DFT results

According to EAM (force field), Co2 Pd1 Pt1 (P4/nmm) (remark: without LO-TO splitting) has a top zone-centre optical mode of 276 cm⁻¹.
According to PBEsol, Mn1 Ni4 Pd2 Pt1 (P4/mmm) (remark: without LO-TO splitting) has a top zone-centre optical mode of 263 cm⁻¹.
At the rVV10 level, As1 Ca1 Ru1 (P4/nmm) (remark: without LO-TO splitting) shows a top zone-centre optical mode of 227 cm⁻¹.
At the SevenNet-0+D3(BJ) (machine-learned potential) level, Al3InS4F4 (P3m1) (remark: without LO-TO splitting) shows a top zone-centre optical mode of 791 cm⁻¹.
According to PBEsol, Al1 Rh2 W1 (P4/mmm) (remark: without LO-TO splitting) has a top zone-centre optical mode of 343 cm⁻¹.
At the PET-OMat-S (machine-learned potential) level, H4 Na2 Ni1 (I4/mmm) (remark: without LO-TO splitting) shows a top zone-centre optical mode of 1457 cm⁻¹.
According to SOGGA11, Al5 Cu1 Rh4 (P4/mmm) (remark: without LO-TO splitting) has a top zone-centre optical mode of 381 cm⁻¹.
At the PET-MAD-S 1.6+D3(BJ) (machine-learned potential) level, carbon dioxide (Pnma) (at 4 GPa) (remark: without LO-TO splitting) shows a top zone-centre optical mode of 2366 cm⁻¹. Measurements on CO2 (alpha-CO2 (cubic), Pa-3) find a highest zone-centre phonon of 2344 cm⁻¹ (film, 65 K, infrared transmission spectroscopy).
According to MACE-MPA-0 (machine-learned potential), Ag1 Cu3 (P63/mmc) (remark: without LO-TO splitting) has a top zone-centre optical mode of 208 cm⁻¹.
At the rVV10 level, As1 C2 Cl4 N3 (Cmcm) (remark: without LO-TO splitting) shows a top zone-centre optical mode of 1447 cm⁻¹.
According to SevenNet-l3i5 (machine-learned potential), Ag1 Ba2 Ga2 O6 (C2/m) (remark: without LO-TO splitting) has a top zone-centre optical mode of 628 cm⁻¹.
At the PET-MAD-S 1.6 (machine-learned potential) level, Ba1 Bi1 F1 Mg1 (P4/nmm) (remark: without LO-TO splitting) shows a top zone-centre optical mode of 272 cm⁻¹.
At the r²SCAN level, Cd1 Mn1 Te2 (R3m) (remark: not the ground state; without LO-TO splitting) shows a top zone-centre optical mode of 180 cm⁻¹.
At the PBEsol level, Pt3 Se2 (R32) (remark: without LO-TO splitting) shows a top zone-centre optical mode of 209 cm⁻¹.
At the PBEsol level, Co4 Fe8 Ge3 Pb1 (P-43m) (remark: without LO-TO splitting) shows a top zone-centre optical mode of 304 cm⁻¹.
According to PET-OMAD-S (machine-learned potential), Au3 Ga1 Mg4 (R-3m) (remark: without LO-TO splitting) has a top zone-centre optical mode of 252 cm⁻¹.
At the WC level, Cs1 Li1 Te2 Zn1 (I-4m2) (remark: without LO-TO splitting) shows a top zone-centre optical mode of 339 cm⁻¹.
According to PET-MAD-S 1.6 (machine-learned potential), Ca1 O5 Rh1 Sr2 (Immm) (remark: without LO-TO splitting) has a top zone-centre optical mode of 791 cm⁻¹.
At the HSE06 level, Hf1 Sc3 Zn4 (P4/mmm) (remark: without LO-TO splitting) shows a top zone-centre optical mode of 219 cm⁻¹.
At the MACE-MPA-0 (machine-learned potential) level, Ti8CoPd3 (P4/mmm) (remark: without LO-TO splitting) shows a top zone-centre optical mode of 321 cm⁻¹.
At the PET-OMat-S (machine-learned potential) level, Ca2Zr2S3O3 (Fmm2) (remark: without LO-TO splitting) shows a top zone-centre optical mode of 687 cm⁻¹.
According to PBEsol, ordered Cd0.5Zn0.5Se (P3m1) (-1.2% biaxial strain in the (0001) plane) (remark: without LO-TO splitting) has a top zone-centre optical mode of 212 cm⁻¹.
According to EAM (force field), Ag2 Au1 Pt1 (R-3m) (remark: without LO-TO splitting) has a top zone-centre optical mode of 167 cm⁻¹.
At the MACE-MPA-0 (machine-learned potential) level, Nb1 Pt6 V1 (P4/mmm) (remark: without LO-TO splitting) shows a top zone-centre optical mode of 231 cm⁻¹.